Simulation summary

Ba2Bi2O7 in C2/m was studied in HSE06, where its volume equals 21.6 Å³ per atom. wurtzite CdTe was studied in r2SCAN, where its volume equals 35.3 Å³ per atom. In experiments on CdTe (F-43m), the volume is 34.01 Å³/atom (diffraction).